First-principles data

compound, space group, system, method, volume per atom [Å³ per atom], lab value
CaBiSbTiO6, "R3, #146", -, r2SCAN, 14.5, -
MgPd2Ag3, "P6/mmm, #191", -, PET-OMat-S (machine-learned potential), 19.1, -
ThCdNAs, R-3m, -1.5% uniaxial strain along [11-20], revPBE0+SOC, 20.9, -
gamma-InSe, R3m, -1% biaxial strain in the (0001) plane, r2SCAN+D4, 29.5, -
MgZr2Au, "P4mm, #99", -, MS-B86bl, 21.2, -
Cu3In, Pm-3m, -, LDA, 13.1, -
ZnHOF, "R3m, #160", started as R3m, r2SCAN, 10.1, ZnHOF (Pnma): volume = 9.38 Å³/atom (diffraction)
CdAlInO4, "Imma, #74", -, r2SCAN+D3(BJ), 12.0, -
HfTaNi4Si4, Cmmm, at 20 GPa, HSE06, 11.9, -
Ti5HfCN5, "P3m1, #156", -, vdW-DF2, 10.6, -
PtSi2, "Fm-3m, #225", -, r2SCAN, 16.0, -
SrMgO2, P4/nmm, -, PBEsol, 13.5, -